Ta2Se (P4/nmm, no. 129) (uniaxially strained by -0.8% along [110]) was studied in HSE06+D3(BJ), where its computed bandgap energy equals 0.00 eV. Experiment gives unstrained Ta2Se (P4/nmm) a band gap of 0 eV (a metal, no gap).